AlWTiHf2N5 (No. 44), uniaxial strain ε = +2% along [010]
functional: WC
DOS within ~0.2 eV of E_F: 0.371 states/eV per atom

HgIrF6 (No. 148)
functional: PBEsol+SOC
remark: doubtful: the run may have ended in a false, metastable or unconverged electronic or spin state
DOS within ~0.2 eV of E_F: 0.690 states/eV per atom
maximum local spin moment: 0.017 Bohr magnetons

CoRuP2 (P21/m), +0.5% uniaxial strain along [010]
functional: r2SCAN
DOS within ~0.2 eV of E_F: 0.286 states/eV per atom
E_strain: 0.188 meV per atom
uniaxial stress (tension positive): 1.197 GPa

MgIr2Si2 (No. 59)
functional: MS1
DOS within ~0.2 eV of E_F: 0.287 states/eV per atom

NbV2P (No. 63), (001) biaxial strain, ε = -1%
functional: r2SCAN
DOS within ~0.2 eV of E_F: 0.531 states/eV per atom
E_strain: 3.443 meV per atom
average in-plane normal stress (+ tensile, − compressive): -3.979 GPa

TaPt2S2Se4 (No. 156)
functional: r2SCAN+D3(BJ)
DOS within ~0.2 eV of E_F: 0.259 states/eV per atom

RhPdAs (P-62m), +2% uniaxial strain along [0001], other dimensions held
functional: PBEsol
DOS within ~0.2 eV of E_F: 0.287 states/eV per atom
E_strain: 3.886 meV per atom
uniaxial stress (tension positive): 4.449 GPa

LaCuGe (P-6m2), +1.5% biaxial strain in the (0001) plane, other dimensions held
functional: r2SCAN
DOS within ~0.2 eV of E_F: 0.515 states/eV per atom
average Fermi velocity: 2.497 10⁵ m/s
E_strain: 6.720 meV per atom
average in-plane normal stress (+ tensile, − compressive): 3.151 GPa

Cr2Fe3Ni4 (No. 12)
functional: r2SCAN
remark: doubtful
DOS within ~0.2 eV of E_F: 0.816 states/eV per atom
DOS spin polarization near E_F: -43.47 %
maximum local spin moment: 2.782 Bohr magnetons

Ti4N3O (No. 65), constrained to the Ti4C3O lattice
functional: MGGAC
DOS within ~0.2 eV of E_F: 0.397 states/eV per atom

Sr2FeNbO6 (Fm-3m)
functional: WC
DOS within ~0.2 eV of E_F: 0.566 states/eV per atom
DOS spin polarization near E_F: -58.68 %
maximum local spin moment: 1.317 Bohr magnetons

HgI (No. 221), P = 0.5 GPa
functional: LDA
DOS within ~0.2 eV of E_F: 0.328 states/eV per atom
average Fermi velocity: 8.714 10⁵ m/s

Co4Pt5 (No. 139)
functional: r2SCAN
DOS within ~0.2 eV of E_F: 0.670 states/eV per atom
DOS spin polarization near E_F: -53.00 %
maximum local spin moment: 2.140 Bohr magnetons

SrHg2InBi (No. 12), (010) biaxial strain, ε = -1%
functional: HSE06
remark: doubtful
DOS within ~0.2 eV of E_F: 0.124 states/eV per atom

ScGe2 (Cmcm), -2.4% biaxial strain in the (001) plane
functional: HSE06
DOS within ~0.2 eV of E_F: 0.288 states/eV per atom
E_strain: 12.19 meV per atom
average in-plane normal stress (+ tensile, − compressive): -4.727 GPa

B2 CuSc (No. 221)
functional: PBEsol
DOS within ~0.2 eV of E_F: 0.675 states/eV per atom
average Fermi velocity: 4.899 10⁵ m/s

Ti6NiAl (No. 200)
functional: optPBE-vdW
DOS within ~0.2 eV of E_F: 1.444 states/eV per atom

Zr2FeAs2 (P63/mmc)
functional: v2-sregTM
DOS within ~0.2 eV of E_F: 0.485 states/eV per atom

NaFeF3 (No. 63), uniaxial strain ε = -1% along [010]
functional: LDA
DOS within ~0.2 eV of E_F: 0.730 states/eV per atom
DOS spin polarization near E_F: -100 %
maximum local spin moment: 3.592 Bohr magnetons
E_strain: 0.383 meV per atom
uniaxial stress (tension positive): -0.656 GPa
expt.: unstrained NaFeF3 (Pnma): ordered moment = 4.246 μB (for Fe, 2 K, neutron powder diffraction)

Ni4Co2AuIn3 (No. 6), (001) biaxial strain, ε = -0.75%
functional: HSE06
DOS within ~0.2 eV of E_F: 0.325 states/eV per atom
DOS spin polarization near E_F: -12.12 %
maximum local spin moment: 2.251 Bohr magnetons

Sc2InS (No. 166), uniaxial strain ε = +1.5% along [1-100]
functional: r2SCAN
DOS within ~0.2 eV of E_F: 0.486 states/eV per atom
average Fermi velocity: 4.019 10⁵ m/s
E_strain: 1.410 meV per atom
uniaxial stress (tension positive): 1.384 GPa

ordered Cs0.5Rb0.5Cu2As (No. 25)
functional: WC
DOS within ~0.2 eV of E_F: 0.125 states/eV per atom

HfNbPtS6 (No. 156), (0001) in-plane biaxial strain of -4.5%, no out-of-plane cell relaxation
functional: vdW-DF-cx
DOS within ~0.2 eV of E_F: 0.263 states/eV per atom

CaCo5 (P6/mmm)
functional: BEEF-vdW
DOS within ~0.2 eV of E_F: 1.569 states/eV per atom
DOS spin polarization near E_F: -83.34 %
maximum local spin moment: 1.704 Bohr magnetons

Ta6V2Pd (Immm), +1% uniaxial strain along [010]
functional: HSE06
DOS within ~0.2 eV of E_F: 0.649 states/eV per atom
E_strain: 1.189 meV per atom
uniaxial stress (tension positive): 2.192 GPa

PtAuSe2 (No. 10)
functional: PBEsol
DOS within ~0.2 eV of E_F: 0.267 states/eV per atom

CoMn (No. 62)
functional: r2SCAN
DOS within ~0.2 eV of E_F: 0.969 states/eV per atom
Voigt–Reuss–Hill shear modulus: 173.0 GPa
aggregate Young's modulus Y (VRH): 437.2 GPa
Poisson's ratio (Voigt–Reuss–Hill average): 0.264
v_L (polycrystal): 7.579 km/s
transverse wave speed c_T in a polycrystalline solid: 4.294 km/s

Cr2Ru (No. 227), P = 1.5 GPa
functional: SCAN
DOS within ~0.2 eV of E_F: 0.725 states/eV per atom

CuInSe2 (No. 166), (0001) biaxial strain, ε = -1.5%
functional: HSE06
DOS within ~0.2 eV of E_F: 0.250 states/eV per atom
average Fermi velocity: 3.990 10⁵ m/s
E_strain: 3.898 meV per atom
average in-plane normal stress (+ tensile, − compressive): -2.048 GPa

Ti2NbMn3 (P4/mmm)
functional: r2SCAN
remark: doubtful: the k-mesh, or the interpolation on it, may be too coarse
DOS within ~0.2 eV of E_F: 0.910 states/eV per atom

WRu2Zn (P4/mmm)
functional: PBEsol
DOS within ~0.2 eV of E_F: 0.526 states/eV per atom
average Fermi velocity: 3.839 10⁵ m/s
Voigt–Reuss–Hill shear modulus: 93.70 GPa
aggregate Young's modulus Y (VRH): 250.5 GPa
C11: 334.6 GPa
C12: 255.3 GPa

CaEuFe4Si4 (Cmmm)
functional: HSE06
DOS within ~0.2 eV of E_F: 0.304 states/eV per atom
DOS spin polarization near E_F: 19.51 %
maximum local spin moment: 6.873 Bohr magnetons